Computed values

Compound, Space group, System, Theory, Remark, Result, experimental value
wurtzite cadmium telluride, -, -, HSE03, -, calculated smallest direct gap 1.337 eV, "CdTe (P63mc): band gap = 1.47 eV (film, UV-Vis absorption)"
Ge1 Hf1 O8 Si2, No. 1, -, LAK, doubtful: it includes the strain energy of another functional's geometry, formation energy -2.82 eV per atom, -
As1 Au1 K2, No. 63, under biaxial strain of -1% in the (001) plane, PBEsol, -, calculated band gap 0.90 eV, -
BiPFe2O6, R3m, spins alternating (10-11) planes, PBEsol, -, density 5.835 g/cm³; mean distance to the nearest neighbour 1.814 Å, -
SnPbGe2, Pmm2, -1.6% biaxial strain in the (100) plane, PET-OMAD-S (machine-learned potential), without LO-TO splitting, highest zone-center phonon 225 cm⁻¹, -
Mo1 O12 W3, No. 25, -1.5% uniaxial deformation along [001], PBEsol, doubtful, hole mass (harmonic mean over directions) 1.646 m_e, -
As1 Mg3 Sb1, No. 67, external pressure of 1.5 GPa, PET-MAD-S 1.6 (machine-learned potential), -, volume 25.2 Å³ per atom, -
Ag4 O5 Te1, No. 2, -, PBEsol, -, volume 13.8 Å³ per atom, -
C2 Ta1 Zr1, No. 25, -, PBEsol, -, longest distance from C to its first shell of neighbours 2.340 Å, -
β-sodium disulfide, No. 194, under biaxial strain of +1% in the (0001) plane, PBEsol, doubtful, hole mass (harmonic mean over directions) 0.908 m_e, -
chromium(III) oxychloride, -, nanosheet, PBEsol, -, electron affinity 4.88 eV, -
Cr1 N1 Si1 Ti1, No. 160, -, MACE-MPA-0 (machine-learned potential), -, shear modulus (Hill average) 66.20 GPa; Young's modulus (Hill average) 171.9 GPa; elastic constant C11 219.5 GPa; elastic constant C12 79.16 GPa; elastic constant C13 104.1 GPa; elastic constant C33 286.1 GPa, -
C4 Fe2 Ge1, No. 227, -, PBEsol, -, density of states within about 0.4 eV of the Fermi level 0.595 states/eV per atom; spin polarisation near the Fermi level -6.96 %; largest spin moment on one atom 1.401 μB, -
GdYP2, R-3m, -, PET-OMat-S (machine-learned potential), -, shear modulus (Hill average) 51.20 GPa; Young's modulus (Hill average) 126.4 GPa; elastic constant C11 143.7 GPa; elastic constant C12 40.58 GPa; elastic constant C13 53.61 GPa; elastic constant C33 130.4 GPa, -
Cd3 O8 Sn3 Zn2, No. 99, -, LDA, doubtful: it includes the strain energy of another functional's geometry, formation energy -1.13 eV per atom, -
In2 Mg2 O5, No. 12, -, PBE, -, mean distance from the In site to its 3 nearest neighbours 2.177 Å, -
double perovskite MgLa2TiO6, -, +3% uniaxial deformation along [100], PBE, -, longest distance from O to its first shell of neighbours 2.129 Å; mean transverse strain -0.879 %, -
manganese disulfide, No. 205, ↑↓↑↓ spin stacking of (111) planes, PBEsol, -, magnetic moment 0.00 μB per atom, -
MgSiN2, P3m1, "+1.5% biaxial strain in the (0001) plane, other dimensions held", HSE06, -, calculated band gap 2.53 eV, unstrained MgSiN2 (Pna21): band gap = 5.6 eV (X-ray emission and absorption)
Ni3 Pt1, No. 65, -, revTPSS, doubtful: it includes the strain energy of another functional's geometry, formation energy -0.03 eV per atom, -
Pt3 V1, No. 221, under biaxial strain of -1.5% in the (111) plane, PET-OMat-S (machine-learned potential), -, volume 14.7 Å³ per atom, unstrained Pt3 V1 (Pm-3m): volume = 14.49 Å³/atom (diffraction)
InTl2GaSe4, P2/m, "+1.5% biaxial strain in the (001) plane, other dimensions held", PBEsol, -, mean distance to the nearest neighbour 2.818 Å; shortest distance from In to its first shell of neighbours 2.768 Å; longest distance from In to its first shell of neighbours 2.780 Å, -
VNbO4, I-4m2, -, PBE, -, formation energy -2.53 eV per atom, -
MgZnAl4O8, F-43m, +2.4% biaxial strain in the (001) plane, PBEsol, -, volume 9.8 Å³ per atom, -